First-principles data

SrPdH6 (space group R-3m), -0.75% uniaxial strain along [0001] / TPSS / calculated smallest direct gap 2.824 eV
Ca2TlInBr5Cl (space group P1) / DFT-r2SCAN / lowest optical phonon at the zone centre (negative if imaginary) 29.88 cm⁻¹ / mean electronic relative permittivity 3.484 / long-wavelength refractive index (mean over directions) 1.867
Co2BaSb2 (space group I4/mmm) / PET-OMat-S (machine-learned potential) / lowest optical phonon at the zone centre (negative if imaginary) 61.08 cm⁻¹
Co6VTiSc4 (space group C2/m) / DFT-PBEsol / bulk modulus 139 GPa
Sn2Ge2S3Se (space group Cm), under biaxial strain of +2% in the (001) plane, other dimensions fixed / DFT-PBEsol (remark: without LO-TO splitting) / highest zone-center phonon 230 cm-1
AlIn5P4Sb2 (space group P3m1), +0.75% uniaxial strain parallel to [1-100] / r²SCAN+D3(BJ)-ATM+SOC / calculated band gap 0.00 eV
B4 ZnO, under biaxial strain of -1% in the (10-10) plane / WC / calculated band gap 0.70 eV [measured: unstrained ZnO (hexagonal, P63mc): band gap = 3.3 eV]
Cu2InAlSe4 (space group I-4), -0.75% biaxial strain in the (001) plane / DFT-r2SCAN / energy relative to the unstrained cell 0.584 meV/atom / mean in-plane stress, positive in tension -0.550 GPa
TiGe3C4 (space group P3m1), cell parameters taken from TiSi3C4 / DFT-HSE06 / calculated band gap 1.36 eV
AgIn3P2Se2 (space group P-4m2) / MACE-MPA-0 (machine-learned potential) / formation energy -0.32 eV/atom
LaHfRh2 (space group P4/mmm) / DFT-HSE06 (remark: without LO-TO splitting) / highest zone-center phonon 173 cm-1
BiKO2 (space group C2/c), under biaxial strain of +3% in the (010) plane, other dimensions fixed / DFT-PBEsol / lowest optical phonon at the zone centre (negative if imaginary) 64.97 cm⁻¹ / mean electronic relative permittivity 4.242 / long-wavelength refractive index (mean over directions) 2.060
rock-salt PbSe (space group Fm-3m), +1% biaxial strain in the (110) plane / rVV10 / energy relative to the unstrained cell 1.694 meV/atom / mean in-plane stress, positive in tension 0.880 GPa
BiBa4AsO8 (space group Cmmm) / MACE-MPA-0 (machine-learned potential) (remark: without LO-TO splitting) / highest zone-center phonon 605 cm-1
BaAl2O4 (space group P6322), +1.5% uniaxial strain along [1-100] / DFT-PBEsol / calculated band gap 3.91 eV [measured: BaAl2O4 (P63): optical gap = 6.5 eV (roughly, at 10 K, by ultraviolet excitation spectroscopy, on a powder)]
Ta2Ti (space group I4/mmm) / DFT-PBEsol / resistivity times mean free path, ρλ (in the basal plane) 4.174 10⁻¹⁶ Ω m² / resistivity times mean free path, ρλ (along c) 5.574 10⁻¹⁶ Ω m²